Calculated properties

monoclinic KNaSc₂Cl₈ (space group P2/m) was studied in HSE06, where its calculated min. direct gap equals 4.69 eV and its calculated Eg (with SOC) equals 4.67 eV.
LaGaOS2 (space group Pca21) was studied in HSE06, where its calculated min. direct gap equals 3.57 eV and its calculated Eg (with SOC) equals 3.53 eV. Experiment gives LaGaOS2 (Pbcm) a band gap of 3.0 eV (diffuse reflectance).
Within HSE06, rhombohedral Li₂SnBr₆ (space group R-3) is found to have a calculated min. direct gap of 3.18 eV, a calculated Eg (with SOC) of 3.04 eV and a calculated minimum vertical band gap in the presence of SOC of 3.04 eV.
Within HSE06, orthorhombic Ag₂Te₂S₅ (space group Ima2) is found to have a calculated min. direct gap of 1.21 eV, a calculated Eg (with SOC) of 1.01 eV and a calculated minimum vertical band gap in the presence of SOC of 1.18 eV.
orthorhombic AcSeCl (space group Pnma) was studied in HSE06, where its calculated min. direct gap equals 2.50 eV, its calculated Eg (with SOC) equals 2.38 eV and its calculated minimum vertical band gap in the presence of SOC equals 2.38 eV.
Within HSE06, Pt2TiS6 (space group C2/m) is found to have a calculated min. direct gap of 1.42 eV, a calculated Eg (with SOC) of 1.37 eV and a calculated minimum vertical band gap in the presence of SOC of 1.39 eV.
Within r2SCAN+rVV10, tetragonal AuGa₅Te₈ (space group P-42m) is found to have a calculated min. direct gap of 0.60 eV and a calculated Eg (with SOC) of 0.42 eV.
Within HSE06, Na2HPO4·H2O (space group P-1) is found to have a calculated min. direct gap of 6.83 eV and a calculated Eg (with SOC) of 6.83 eV.
Within r2SCAN+rVV10, rhombohedral K₄Np₃S₈ (space group R-3m) is found to have a calculated min. direct gap of 1.17 eV.
triclinic C₁₄H₁₈Ag₂I₄N₂ (space group P-1) was studied in HSE06, where its calculated min. direct gap equals 2.71 eV, its calculated Eg (with SOC) equals 2.30 eV and its calculated minimum vertical band gap in the presence of SOC equals 2.51 eV.
Within r2SCAN+U, RbTl2UBr6 (space group R3) is found to have a calculated min. direct gap of 2.50 eV and a calculated Eg (with SOC) of 1.81 eV.
Within HSE06, monoclinic CsLiHgBr₄ (space group P2₁/m) is found to have a calculated min. direct gap of 3.35 eV, a calculated Eg (with SOC) of 3.28 eV and a calculated minimum vertical band gap in the presence of SOC of 3.28 eV.
C15H14O2 (space group P-1) was studied in r2SCAN+rVV10, where its calculated min. direct gap equals 3.22 eV.
Within HSE06, Ba2GeF8 (space group C2/m) is found to have a calculated min. direct gap of 8.50 eV and a calculated Eg (with SOC) of 8.50 eV.
monoclinic Ca₄GdO(BO₃)₃ (space group Cm) was studied in HSE06, where its calculated min. direct gap equals 6.18 eV.
Within HSE06, hexagonal ErTmH₂I₄ (space group P-6m2) (remark: 4f levels left out) is found to have a calculated min. direct gap of 3.99 eV, a calculated Eg (with SOC) of 3.51 eV and a calculated minimum vertical band gap in the presence of SOC of 3.86 eV.
orthorhombic C₂PN₃Cl₄ (space group Cmcm) was studied in HSE06, where its calculated min. direct gap equals 4.81 eV and its calculated Eg (with SOC) equals 4.79 eV.
Within HSE06, RbCu2RhCl8 (space group P-3) is found to have a calculated min. direct gap of 1.86 eV.
monoclinic CeYBr₆ (space group C2/m) was studied in r2SCAN+rVV10, where its calculated min. direct gap equals 1.10 eV.
Within HSE06, LaBi7Ti6O24 (space group P1) is found to have a calculated min. direct gap of 4.10 eV, a calculated Eg (with SOC) of 3.44 eV and a calculated minimum vertical band gap in the presence of SOC of 3.75 eV.
Within HSE06, NbFeRuAl (space group F-43m) is found to have a calculated min. direct gap of 0.77 eV, a calculated Eg (with SOC) of 0.76 eV and a calculated minimum vertical band gap in the presence of SOC of 0.76 eV.
Within r2SCAN, Cu2CoSnSe4 (space group I-4) is found to have a calculated min. direct gap of 0.53 eV and a calculated Eg (with SOC) of 0.38 eV.
Within HSE06, anti-Ruddlesden–Popper Ca₄Bi₂O is found to have a calculated min. direct gap of 1.74 eV, a calculated Eg (with SOC) of 0.86 eV and a calculated minimum vertical band gap in the presence of SOC of 1.20 eV.
Within HSE06, tetragonal Sr₄CaO₅ (space group I4/m) is found to have a calculated min. direct gap of 4.98 eV and a calculated Eg (with SOC) of 4.86 eV.
Within HSE06, monoclinic Ca₃CoIrO₆ (space group C2/c) is found to have a calculated min. direct gap of 1.71 eV.
Within HSE06, tetragonal BaPb₃Cl₈ (space group I4/mmm) is found to have a calculated min. direct gap of 4.74 eV, a calculated Eg (with SOC) of 3.82 eV and a calculated minimum vertical band gap in the presence of SOC of 4.29 eV.
monoclinic MnInO₃ (space group P2₁/m) was studied in HSE06, where its calculated min. direct gap equals 3.28 eV.
monoclinic Ca₂N₂S (space group C2/c) was studied in HSE06, where its calculated min. direct gap equals 1.82 eV.
Within HSE06, Rb3Ce3ZrSe8 (space group R-3m) is found to have a calculated min. direct gap of 2.45 eV.
Within r2SCAN, Cs3KZn2Sn2 (space group Pm) is found to have a calculated min. direct gap of 0.71 eV and a calculated Eg (with SOC) of 0.71 eV.
trigonal CsCaDyBr₆ (space group P-31c) was studied in HSE06 (remark: 4f levels left out), where its calculated min. direct gap equals 6.00 eV.
monoclinic RbAgHfTeSe₂ (space group P2₁/m) was studied in r2SCAN+rVV10, where its calculated min. direct gap equals 0.16 eV and its calculated Eg (with SOC) equals 0.11 eV.